MACE-MPA-0 (machine-learned potential) gives B20 manganese monogermanide (ε_[001] = -3%, uniaxial) a V/N of 13 Å^3/atom. TM gives Ru2Mn in P-3m1 (remark: not the ground state) a V/N of 13 Å^3/atom. PBEsol gives MnP-type palladium monogermanide (at a pressure of 2.5 GPa) a V/N of 16 Å^3/atom. Experimentally, PdGe (Pnma) at ambient pressure has a volume of 15.75 Å³/atom (diffraction). HISS predicts that titanium indium telluride (Ti2InTe4) in #10 has a V/N of 31 Å^3/atom. r2SCAN gives indium gold cobalt antimonide (In3Au2Co2Sb3) in #156 a V/N of 21 Å^3/atom. PBEsol gives YCoAl4 intermetallic in #63 a V/N of 17 Å^3/atom. PBEsol predicts that Pb7S5Se2 in #166 (at a pressure of 6 GPa) has a V/N of 24 Å^3/atom. r2SCAN+SOC predicts that Ba4Sb2S in #139 has a V/N of 44 Å^3/atom. PET-OMAD-S (machine-learned potential) predicts that rhodium rhenium arsenide (Rh3ReAs4) in #6 (-2% biaxial strain parallel to (001)) has a V/N of 15 Å^3/atom. r2SCAN predicts that W4GeC2As in #187 has a V/N of 13 Å^3/atom. PET-OMAD-S (machine-learned potential) gives Zr2N2Te in P-3m1 a V/N of 16 Å^3/atom. PET-OMat-S (machine-learned potential) predicts that Pb6Si3C in #119 has a V/N of 29 Å^3/atom. PBEsol predicts that tungsten ruthenium cobalt silicide (WRuCoSi3) in #25 has a V/N of 15 Å^3/atom. r2SCAN predicts that indium lead manganese chloride (In2PbMnCl6) in #148 has a V/N of 29 Å^3/atom. r2SCAN+rVV10 gives B2 PdAl a V/N of 14 Å^3/atom. SevenNet-0 (machine-learned potential) predicts that MoCo5 in Cmmm has a V/N of 11 Å^3/atom. PET-OMat-S (machine-learned potential) gives iron cobalt gallium silicide (Fe4Co8Ga3Si) in #221 a V/N of 12 Å^3/atom. SCAN predicts that CaZrPb2O6 in P4mm has a V/N of 15 Å^3/atom. HISS predicts that Nb3Ru5Ni4 intermetallic in #47 has a V/N of 13 Å^3/atom. PET-OMat-S (machine-learned potential) predicts that Sc3P2Bi in P63/mmc (-3% uniaxial strain along [0001]) has a V/N of 21 Å^3/atom. rigid-ion Morse (force field) gives Zr2GeSiO8 in #82 a V/N of 10 Å^3/atom. CHGNet 0.3.0 (machine-learned potential) predicts that TiGa2 intermetallic in #65 has a V/N of 16 Å^3/atom. HSE06 gives Y6Fe4AgAu intermetallic in #139 (remark: doubtful: it relaxed to a cell whose proportions differ from the given one's by over 8%) a V/N of 23 Å^3/atom. r2SCAN+SOC predicts that strontium zinc bismuth fluoride (SrZnBiF) in #129 (+0.5% biaxial strain parallel to (001)) has a V/N of 23 Å^3/atom.